Computed values

zinc-blende ZnS (space group F-43m), -0.8% uniaxial strain along [110] / DFT-PBE (remark: without LO-TO splitting) / highest optical phonon frequency at Γ: 264 cm-1 [measured: unstrained ZnS (F-43m): highest zone-centre phonon = 277 cm⁻¹ (Raman scattering at room temperature)]
RbLuSeTe (space group No. 25) / PET-OMat-S (machine-learned potential) (remark: without LO-TO splitting) / highest optical phonon frequency at Γ: 173 cm-1
α-molybdenum diboride (space group No. 191), +1.5% [0001]/[11-20] shear strain / MACE-MPA-0 (machine-learned potential) (remark: without LO-TO splitting) / highest optical phonon frequency at Γ: 770 cm-1
Sr2PdO3 (strontium palladium oxide) (space group No. 71), under uniaxial strain of +1% in the [001] direction / DFT-r2SCAN (remark: without LO-TO splitting) / highest optical phonon frequency at Γ: 633 cm-1
InGa2AlO6 (indium gallium aluminum oxide) (space group No. 146) / MACE-MPA-0+D3(BJ) (machine-learned potential) (remark: without LO-TO splitting) / highest optical phonon frequency at Γ: 667 cm-1
CSi3O8 (space group No. 5) / DFT-PBEsol (remark: without LO-TO splitting) / highest optical phonon frequency at Γ: 1175 cm-1
C40 chromium disilicide (space group No. 180), under uniaxial strain of +2% in the [0001] direction / SevenNet-0 (machine-learned potential) (remark: without LO-TO splitting) / highest optical phonon frequency at Γ: 340 cm-1 [measured: unstrained CrSi2 (P6422): highest zone-centre phonon = 456 cm⁻¹ (single crystal, 295 K, circularly polarised Raman)]
La-Cd compound LaCd (space group No. 221), fixed LaZn cell / DFT-PBEsol (remark: without LO-TO splitting) / highest optical phonon frequency at Γ: 134 cm-1
Lu-Pt-Co-Bi compound Lu3Pt2CoBi3 (space group No. 44) / PET-OMat-S (machine-learned potential) (remark: without LO-TO splitting) / highest optical phonon frequency at Γ: 167 cm-1
InOF (space group Fddd), +6.75% shear strain between [100] and [010] / PET-OMat-S (machine-learned potential) (remark: without LO-TO splitting) / highest optical phonon frequency at Γ: 595 cm-1
Ti-Sn compound Ti3Sn (space group No. 221), under uniaxial strain of -0.75% in the [001] direction / DFT-PBE (remark: without LO-TO splitting) / highest optical phonon frequency at Γ: 242 cm-1
L10 PtZn, under biaxial strain of +2% in the (001) plane / PET-OMat-S (machine-learned potential) (remark: without LO-TO splitting) / highest optical phonon frequency at Γ: 182 cm-1